Crystal; Space group; Case; observed; Theory; Theoretical Eg^dir [eV]
γ-N; -; -; N2 (Pa-3): optical gap 8.5 eV (film, 6 K, VUV absorption); r²SCAN+D3(BJ); 7.822
ordered AlP0.25As0.75; P-4m2; (001) in-plane biaxial strain of +1%; -; PBE0; 2.808
ilmenite CdSnO3; R-3; -; band gap 3.07 eV (ilmenite); AM05; 1.298
In4AlAsSb4; R3m; -; -; HSE06 hybrid DFT; 0.167
Hg2Mg2STe2Se; Amm2; -; -; rSCAN; 0.750
HfSnS4; P3m1; +1.5% biaxial strain in the (0001) plane, other dimensions held; -; GW (G0W0@HSE06); 3.024
Li2CdI4; P-42m; +2.4% (001) biaxial strain, out-of-plane dimension fixed; -; mTASK; 4.433
ordered Mg0.5Cd0.5O; I-42d; at 12 GPa; -; evGW0@r²SCAN; 3.281
AgCd2InS4; I-42m; (001) in-plane biaxial strain of -4.5%; -; DD-r²SCANH; 2.066
Ca2NH; R-3m; -; -; DD-RSH-CAM; 3.591
Ba3InO4F; I4/mcm; -; -; r2SCAN meta-GGA; 3.833
Ca3AlGa2Si2NbO14; C2; uniaxial strain ε = +0.5% along [100]; -; DFT (PBEsol); 3.826
BaSrCa2O2Se2; P3m1; lattice fixed to that of BaSrCa2O2S2; -; r²SCAN+D3(BJ); 3.403
ordered Mg0.25Cd0.75O; I4/mmm; -; -; HSE06 hybrid DFT; 2.639
CaMgS2; P4/mmm; -; -; DSH; 3.830
rhombohedral Bi2Se3; R-3m; uniaxial strain ε = +1.2% along [11-20]; unstrained Bi2Se3 (trigonal layered, R-3m): band gap 0.2 eV (optical measurement); r²SCAN+D3(BJ); 0.594